- CuInSiTe₄ [I-4]: MACE-MPA-0 (machine-learned potential) lowest optical phonon at the zone centre (negative if imaginary) 52.05 cm⁻¹
- rutile SnO2 [P42/mnm], -3% biaxial strain in the (110) plane: rigid-ion Morse (force field) energy relative to the unstrained cell 37.91 meV/atom, mean in-plane stress, positive in tension -18.01 GPa
- Ga3GeCN3 [Pm], at 1.5 GPa: BEEF-vdW theoretical smallest direct gap 1.946 eV
- La2Pd2GeAs [P-6m2], at 1 GPa: BEEF-vdW volume 23 Å³ per atom
- Hf₂SnS₆ [P-3m1]: HSE06 theoretical smallest direct gap 2.575 eV
- GaAl4N5 [Imm2]: SG4 (remark: without LO-TO splitting) highest zone-center phonon frequency 777 cm⁻¹
- Ta₃Nb₃C₄ [Amm2]: AM05 volume 12 Å³ per atom
- Re₃S₃Se₂Te [Cm]: r2SCAN+D3(BJ) formation energy -0.3 eV per atom
- AlIn3SbAs3 [Pm]: rMS-RPBEl volume 29 Å³ per atom
- LiMgTlO3 [Imm2]: LDA (VWN) theoretical band gap 0.8 eV
- Cd₃PbSn₂S₆ [Pm]: r2SCAN formation energy -0.6 eV per atom
- delafossite LaCuO2 [R-3m], +1.2% biaxial strain in the (0001) plane: PET-OMAD-S (machine-learned potential) volume 18 Å³ per atom [experiment: unstrained LaCuO2 (R-3m): volume 18.10 Å³/atom (diffraction)]